NiC6N2H4Br2 (Pmc21): theory against experiment

Volume
- calculated, r²SCAN+rVV10: 13.86 Å³/atom
- measured: 14.22 Å³/atom (298 K, diffraction)